DFT results

LDA gives Sc2YN3 in Immm a formation energy of -2.27 eV per atom.
r²SCAN gives CO$_5$P$_2$ in #44 (remark: doubtful: it includes the strain energy of another functional's geometry) a formation energy of -0.83 eV per atom.
PET-MAD-S 1.6 (machine-learned potential) gives CPbSnTi in #156 (remark: doubtful: it includes the strain energy of another functional's geometry) a formation energy of 0.13 eV per atom.
RPBE predicts that Ca4PSbO in Amm2 (Amm2 order with 67% unlike pairs) (remark: doubtful: it includes the strain energy of another functional's geometry) has a formation energy of -1.53 eV per atom.
PET-OMat-S (machine-learned potential) predicts that beta-Si$_2$Sr has a formation energy of -0.37 eV per atom. Experimentally, it has a formation enthalpy of -120.9 kJ/mol, or -0.4177 eV/atom (298 K, Knudsen effusion mass spectrometry and weight loss).
LDA gives the strontium zirconium titanium oxide Sr$_2$ZrTiO$_6$ in #87 (remark: doubtful: it includes the strain energy of another functional's geometry) a formation energy of -3.60 eV per atom.
LDA predicts that AsGa$_6$P$_5$ in #115 has a formation energy of -0.40 eV per atom.
GGA-PBE predicts that Hf3ZrO8 in Immm has a formation energy of -3.51 eV per atom.
PBE+U gives the potassium manganese nickel fluoride K$_2$MnNiF$_8$ in #14 a formation energy of -2.71 eV per atom.
BLYP predicts that LiFeP in P4/nmm has a formation energy of -0.64 eV per atom.
GGA-PBEsol predicts that AsGa$_3$PSb in #156 (remark: doubtful: it includes the strain energy of another functional's geometry) has a formation energy of -0.22 eV per atom.
GGA-PBEsol predicts that the ruthenium silicide RuSi in #216 has a formation energy of 0.39 eV per atom. In experiments on RuSi (phase not stated), the formation enthalpy is -84.5 kJ/mol, or -0.438 eV/atom (298 K).
GGA-PBEsol gives ordered GaP$_{0.5}$As$_{0.5}$ in #160 a formation energy of -0.35 eV per atom.
GGA-PBE gives CGaGeV in #156 a formation energy of 0.32 eV per atom.
GGA-PBEsol predicts that the mercury manganese sulfide HgMnS$_2$ in #160 (remark: not the ground state) has a formation energy of -0.28 eV per atom.
PET-OMat-S (machine-learned potential) predicts that the nickel silicide NiSi in #194 has a formation energy of -0.04 eV per atom. Experimentally, NiSi (Pnma) has a formation enthalpy of -20.5 kcal/mol, or -0.444 eV/atom (298 K).
GGA-PBE gives the potassium tantalum sulfide KTaS$_3$ in #161 a formation energy of -1.02 eV per atom.
SevenNet-0 (machine-learned potential) predicts that the potassium silver oxide KAgO in #139 has a formation energy of -0.84 eV per atom.
PET-MAD-S 1.6 (machine-learned potential) gives As$_3$GaIn$_4$N$_2$ in #160 a formation energy of -0.12 eV per atom.
GGA-PBE gives intermetallic Ni$_2$Cu$_3$Co$_3$ in #187 a formation energy of 0.34 eV per atom.
LDA gives InSbTe$_3$ in #38 a formation energy of -0.06 eV per atom.
GGA-PBEsol predicts that HgMgSeTe in #160 has a formation energy of -0.60 eV per atom.
GGA-PBEsol gives intermetallic MnCo$_2$NiAl$_4$ in #65 (Cmmm atomic arrangement with 43% mixed pairs) a formation energy of -0.50 eV per atom.
PET-OMAD-S (machine-learned potential) gives CuSbSe$_2$ in #156 a formation energy of 0.01 eV per atom. In the lab, CuSbSe2 (Pnma) shows a formation enthalpy of -98.4 kJ/mol (at 298 K, by electromotive force measurements).